Computed values

According to hybrid DFT (HSE06), Cs2ClBr in P4/mmm, tetragonal (+2.4% (001) biaxial strain) has a calculated smallest direct gap of 5.790 eV.
At the MACE-MPA-0 (machine-learned potential) level, YAl3O6 in R3, rhombohedral (-2.4% [0001] uniaxial strain) shows a volume of 9.7 Å³/atom.
According to DFT (r2SCAN), VReS2Te2 in P-6m2, hexagonal (in the unit cell of MoReS2Te2) has a density of states within about 0.2 eV of the Fermi level of 0.686 states/eV per atom.
According to PET-OMat-S (machine-learned potential), RuCoNi2 in P-6m2 has a volume of 11.8 Å³/atom.
According to rev-vdW-DF2, La2GeBr2 in R-3m (on the lattice of La2GeI2) (remark: doubtful) has a hole mass (harmonic mean over directions) of 0.957 m_e.
According to PET-OMat-S (machine-learned potential), ZrCoNiSi2 in I-4m2, tetragonal has a lowest optical phonon at the zone centre (negative if imaginary) of 159.5 cm⁻¹.
According to DFT-PBE, MgCd2HgSe4 in Pmm2 (-3% uniaxial strain along [010]) has a lattice constant a of 4.368 Å, a lattice constant b of 8.442 Å, a lattice constant c of 6.285 Å, a density of 5.485 g/cm³, a mean distance to the nearest neighbour of 2.633 Å and a shortest distance from Hg to its first shell of neighbours of 2.699 Å.
According to DFT (r2SCAN), Ga2AlP2Sb in P3m1, trigonal has a lowest optical phonon at the zone centre (negative if imaginary) of 57.31 cm⁻¹.
According to GFN1-xTB (tight binding), CuPt-ordered GaAlAs2 in R3m, rhombohedral (under uniaxial strain of +1.5% in the [0001] direction, other dimensions fixed) has a lowest optical phonon at the zone centre (negative if imaginary) of 46.51 cm⁻¹.
As measured, NiSi (Pnma) has a volume of 12.10 Å³/atom (diffraction). According to DFT-PBEsol, CsCl-type nickel monosilicide has a volume of 11.0 Å³/atom.
At the optB88-vdW level, KFe2S6 in Fd-3m, cubic (under 8 GPa pressure) (remark: not the ground state) shows a density of states within about 0.4 eV of the Fermi level of 0.782 states/eV per atom, a spin polarisation near the Fermi level of -23.38 % and a largest spin moment on one atom of 1.171 μB.
At the DFT-PBEsol level, CoZnAsBr in R3m, rhombohedral (+1.2% (0001) biaxial strain) shows a lattice constant a of 3.540 Å, a lattice constant c of 21.94 Å, a density of 5.841 g/cm³, a mean distance to the nearest neighbour of 2.317 Å, a shortest distance from Br to its first shell of neighbours of 2.378 Å and a longest distance from Br to its first shell of neighbours of 2.598 Å.
According to HSE06@PBE, a sheet of GeBiSbTe4 (remark: doubtful) has an ionization energy of 5.28 eV.
At the DFT (r2SCAN) level, HfGeSi2O8 in Pmmm shows a hole mass (harmonic mean over directions) of 1.691 m_e.
According to DFT-PBEsol, Ag6AsPO8 in P23, cubic has a density of states within about 0.4 eV of the Fermi level of 0.079 states/eV per atom.
At the LDA (VWN) level, Ta3VC4 in P21/m, monoclinic shows a density of states within about 0.4 eV of the Fermi level of 0.384 states/eV per atom.
In experiments on BP (adamantine, F-43m), the band gap is 2.0 eV (300 K). According to DFT-PBEsol, wurtzite BP in P63mc has a calculated band gap of 0.82 eV.
At the DFT-PBEsol level, TiTaNb2Ir8 in R3m (on the lattice of TiTaNb2Co8) shows a density of states within about 0.4 eV of the Fermi level of 0.835 states/eV per atom.
According to PBE0, Ba2TiSnO6 in P4/mmm, tetragonal (-2.25% (110) biaxial strain) has a calculated smallest direct gap of 4.100 eV.
At the DFT-PBEsol level, a 2D sheet of PtSSe (remark: doubtful) shows an ionization energy of 6.33 eV.
At the GW (G0W0@PBE) level, GeSi3 in P-4m2, tetragonal shows a calculated band gap of 0.86 eV.
At the DFT-PBEsol level, LuTaO4 in I-4m2 shows an elastic constant C13 of 128.5 GPa, an elastic constant C33 of 204.5 GPa, an elastic constant C44 of 20.09 GPa, a Poisson's ratio (Hill average) of 0.384, a longitudinal speed of sound in a polycrystal of 5.367 km/s and a transverse speed of sound in a polycrystal of 2.325 km/s.
Measurements on MoN (B1, Fm-3m) at ambient pressure find a band gap of 0 eV (a metal, no gap). At the DFT-PBE level, MoN in P63mc (at 8 GPa) shows a calculated band gap of 0.00 eV.
At the DFT-PBE level, BaCaRu2O6 in P4/mmm, tetragonal shows a formation energy of -1.72 eV/atom.
At the PBE0 level, KNaH4N2 in Pm, monoclinic shows a calculated band gap of 4.21 eV.
According to DFT (r2SCAN), LuYGa2O6 in Imm2 (on the lattice of LuYAl2O6) has a lowest optical phonon at the zone centre (negative if imaginary) of -37.40 cm⁻¹, a mean electronic relative permittivity of 4.175 and a long-wavelength refractive index (mean over directions) of 2.043.
At the r2SCAN+D3(BJ) level, 1T-platinum ditelluride (under uniaxial strain of +3% in the [0001] direction, other dimensions fixed) shows a mean distance to the nearest neighbour of 2.703 Å, a shortest distance from Pt to its first shell of neighbours of 2.703 Å and a longest distance from Pt to its first shell of neighbours of 2.703 Å.
At the mBJ level, moganite (silicon dioxide) in C2/c, monoclinic (+2% [001] uniaxial strain) (remark: doubtful) shows a hole mass (harmonic mean over directions) of 4.029 m_e.
According to DFT-PBEsol, BaReO3 in P63mc, hexagonal (-1% (0001) biaxial strain) has a density of states within about 0.2 eV of the Fermi level of 0.462 states/eV per atom, an energy relative to the unstrained cell of 1.844 meV/atom and a mean in-plane stress, positive in tension of -1.665 GPa.
According to DFT-PBEsol, eta carbide (Fe2C) (+3% (100) biaxial strain, out-of-plane dimension fixed) (remark: doubtful) has an energy relative to the unstrained cell of 25.16 meV/atom.
According to DFT-PBE, La2NiSi6 in Amm2, orthorhombic (in the unit cell of La2PtSi6) has a density of states within about 0.2 eV of the Fermi level of 0.368 states/eV per atom.
According to PET-OMat-S (machine-learned potential), TiCo2Bi in Fm-3m, cubic (remark: without LO-TO splitting) has a highest zone-center phonon frequency of 176 cm-1.